First-principles data

Compound, Symmetry, System, experiment, Method, Remark, Result
monoclinic TiAlN2, Cm, -, -, DFT (r2SCAN), -, mass density 4.058 g cm⁻³; avg. NN distance r_NN 1.930 Å; a-axis length 8.373 Å; cell length b 6.808 Å; c-axis lattice parameter 7.212 Å; cell angle beta (conventional cell) 125.0 deg
hexagonal Hf4C2AsSe, P-6m2, -, -, DFT (r2SCAN), -, average volume per atom 15.8 A^3/atom
tetragonal LaPtPb2Si, I4mm, uniaxial strain ε = -1.2% along [110], -, HSE12, -, density of states within about 0.2 eV of the Fermi energy 0.236 states/eV per atom
monoclinic C14H24Si2, C2/m, -, -, DFT (r2SCAN), doubtful: it includes the strain energy of another functional's geometry, enthalpy of formation -0.15 eV/atom
tetragonal Co2NiCu, P4mm, -, -, DFT (r2SCAN), -, lowest ω_opt(Γ) (< 0 if imaginary) 148.4 cm-1
triclinic C12H4P2Se2, P-1, -, -, HSE06+D3, -, average volume per atom 15.4 A^3/atom
tetragonal Pb2Cr3As2O2, I-4m2, -3% (001) biaxial strain, -, DFT (PBEsol), -, strain perpendicular to the (001) plane 8.325 %
trigonal SnPt2SSe5, P3m1, +3% (0001) biaxial strain, -, r2SCAN+D3(BJ), -, density of states within about 0.2 eV of the Fermi energy 0.122 states/eV per atom; strain energy E_s 19.14 meV per atom; average of the two in-plane principal stresses (tension taken as positive) 4.540 GPa
orthorhombic Pb2GeTe3, Immm, with the lattice vectors of Sn2GeTe3, -, DFT (r2SCAN), -, computed band gap 0.53 eV
rhombohedral KLa2NbO6, R3, -, -, hybrid DFT (HSE06), doubtful, directionally averaged hole effective mass (harmonic mean) 2.964 mₑ
monoclinic Y4AuAsSe2, P2/m, uniaxial strain ε = -0.8% along [010], -, DFT (PBEsol), -, computed band gap 0.00 eV
orthorhombic Rh3Zn, Imm2, +0.75% (100) biaxial strain, -, DFT (PBEsol), -, density of states within about 0.2 eV of the Fermi energy 0.711 states/eV per atom; avg. Fermi velocity v_F 4.090 10⁵ m/s; strain energy E_s 2.022 meV per atom; average of the two in-plane principal stresses (tension taken as positive) 3.438 GPa
orthorhombic Mg3STe2, Imm2, -, -, hybrid DFT (HSE06), doubtful: it includes the strain energy of another functional's geometry, enthalpy of formation -1.18 eV/atom
hexagonal CdO, P63mc, -, CdO (Fm-3m): volume 12.95 Å³/atom (diffraction), PET-MAD-S 1.6 (machine-learned potential), -, average volume per atom 16.2 A^3/atom
monoclinic LaSc3As4Te4, Pm, -, -, DFT (r2SCAN), -, average volume per atom 24.2 A^3/atom
trigonal TaW3S5Te3, P3m1, -0.75% (0001) biaxial strain, -, DFT (r2SCAN), -, density of states within about 0.4 eV of the Fermi energy 0.211 states/eV per atom
monoclinic Pd2CrTe4, C2/m, 90° spin spiral, -, DFT (PBEsol), doubtful, net magnetic moment μ 0.00 Bohr magnetons per atom
tetragonal NbAu, P4/mmm, -, -, DFT (PBEsol), -, lowest ω_opt(Γ) (< 0 if imaginary) 133.1 cm-1
orthorhombic SrCa2WN4, Pmn21, -, -, vdW-DF2, -, conduction-band effective mass 1.01 mₑ
hexagonal Li4Pd2GaAl, P-6m2, -, -, PET-OMat-S (machine-learned potential), -, elastic tensor component C44 10.32 GPa; Poisson's ratio (Hill) 0.363; longitudinal wave speed c_L in a polycrystal 3.964 km/s; v_t (polycrystal) 1.836 km/s; Θ_D (elastic) 243.0 K
orthorhombic PbVS3, Cmc21, ferromagnetic (001) sheets with alternating magnetization, -, DFT (LDA), doubtful: it includes the strain energy of another functional's geometry, energy relative to the ferromagnetically initialized configuration 8.67 meV per V atom
wurtzite-stannite Cu2MnGeSe4, -, -, -, MACE-MPA-0 (machine-learned potential), -, VRH shear modulus G 16.52 GPa; polycrystalline Young's modulus (Hill) 44.97 GPa; Poisson's ratio (Hill) 0.361; longitudinal wave speed c_L in a polycrystal 3.833 km/s; v_t (polycrystal) 1.788 km/s; Θ_D (elastic) 211.0 K
Ba3Mg2Cu2As4, P-3m1, -, -, DFT (r2SCAN), -, directionally averaged hole effective mass (harmonic mean) 0.169 mₑ; median of the energy distribution of optical transitions 3.527 eV
WTiMo2S8, Imm2, -, -, r2SCAN+D3(BJ), -, enthalpy of formation -1.09 eV/atom
B6As5Sb, Cm, on the lattice of B6P5Sb, -, DFT (PBEsol), doubtful, conduction-band effective mass 0.29 mₑ
nickeline (NiAs), P63/mmc, +1.5% (10-10) biaxial strain, -, DFT (PBEsol), -, lowest ω_opt(Γ) (< 0 if imaginary) 112.1 cm-1
Na3PuO4, Fmmm, "+3.6% biaxial strain in the (001) plane, other dimensions held", -, DFT (r2SCAN), -, largest single-site spin moment (m_max) 3.452 μB
PtTi7, Fm-3m, -, -, DFT (PBEsol), "doubtful: the average over energy may be far from the value at the Fermi level itself, and can even change the other way", density of states within about 0.2 eV of the Fermi energy 1.682 states/eV per atom
beta-acetonitrile (C2H3N), Cmc21, -, -, HSE06+D3, -, computed band gap 8.22 eV
orthorhombic Mn4OsGe, Cmmm, -, -, MACE-MPA-0 (machine-learned potential), -, VRH shear modulus G 87.83 GPa; polycrystalline Young's modulus (Hill) 227.3 GPa; Poisson's ratio (Hill) 0.294; longitudinal wave speed c_L in a polycrystal 5.213 km/s; v_t (polycrystal) 2.815 km/s; Θ_D (elastic) 408.0 K
orthorhombic CrCu3, Pmmn, with the lattice vectors of CrRh3, -, DFT (PBEsol), -, avg. NN distance r_NN 2.592 Å; average Cu-site bond length (12 nearest neighbors) 2.633 Å
tetragonal ScZr4TiSn4, P4/m, -, -, DFT (PBEsol), -, enthalpy of formation -0.54 eV/atom